Calculated properties

corundum-type In2O3 by PET-OMat-S (machine-learned potential) -> V/N 13.3 A^3/atom [experiment: volume = 12.61 Å³/atom (diffraction)]
NbTa3O8 (C2/m) by DFT (PBEsol) -> V/N 11.7 A^3/atom
AgCuPtSn (F-43m, no. 216) by DFT (PBE) -> V/N 16.8 A^3/atom
Ta5Ge3 (I4/mcm, no. 140), -0.5% strain applied along the [110] axis by DFT (PBE) -> V/N 16.8 A^3/atom
PtNiSi2 (Pmc2_1, no. 26) by PET-OMat-S (machine-learned potential) -> V/N 13.7 A^3/atom
Hf6CoNi3Si6 (Cm), +1.5% biaxial strain in the (001) plane by DFT (PBEsol) -> V/N 15.1 A^3/atom
Na2PtO2 (Immm, no. 71), biaxially strained by +1.2% in the (001) plane by DFT (PBE) -> V/N 14.3 A^3/atom [experiment: unstrained Na2PtO2 (Immm): volume = 13.71 Å³/atom (diffraction)]
ordered Rb0.5Li0.5GeCl3 (P4/mmm, no. 123), external pressure of 3 GPa by DFT (PBE) -> V/N 26.2 A^3/atom
Ca3P2 (P-3m1, no. 164) by PET-MAD-S 1.6 (machine-learned potential) -> V/N 26.5 A^3/atom
ordered CdSe0.5Te0.5 (Cm, no. 8) by bond-order (force field) -> V/N 30.6 A^3/atom
NbSSe (P-3m1, no. 164) by GFN1-xTB (tight binding) -> V/N 17.1 A^3/atom
SnSTe (P2_1/m, no. 11), biaxially strained by +1% in the (010) plane by PBE+D3(BJ) -> V/N 26.8 A^3/atom